formula	symmetry	system	functional	computed electronic band gap [eV]	experimental value
BaSrZnAs2	P3m1	-	PBE+D3(BJ)	0.00	-
Ga3PAs2	Imm2	-	HSE06@PBE	1.72	-
ordered Hg0.5Cd0.5Se	-	(11-20)-oriented film, approximately 9 Å thick, with Te on the outermost Se sites	DFT-PBEsol	1.13	-
Cd2P3I(001) slab	C2/c, #15	thickness t = 14.7 Å	PBE+D3(BJ)	0.00	bulk Cd2P3I (C2/c): band gap 1.74 eV (powder)
lonsdaleite (C)	P63/mmc	(10-10) surface, 6.5 Å film, hydrogen-capped	HSEsol	3.11	bulk C (diamond, Fd-3m): band gap 5.6 eV
Ga2NAs(11-20) slab	R3m, #160	thickness t = 3.6 Å	DFT (r2SCAN)	2.27	-
MgZn2O3	R3	-	PBE0	3.95	MgZn2O3 (alloy, P63mc): band gap 3.99 eV (film, optical transmission)
ThGe2	Cmcm	(001) surface, 4.0 Å film	DFT-PBEsol	0.00	-
ordered Hf0.5Zr0.5O2(010) slab	Pmmn, #59	thickness t = 5.4 Å	HSE06@PBE	4.31	-
AlBNAs(010) slab	Cm, #8	thickness t = 3.9 Å	DFT-PBEsol	0.00	-
orthorhombic ZnGeN2(100) slab	-	thickness t = 13.8 Å	HSE06@PBE	2.18	bulk ZnGeN2 (Pna21): band gap 3.2 eV (powder, diffuse reflectance at room temperature)
Ni2BaPAs	I4mm, #107	-	DFT-PBEsol	0.00	-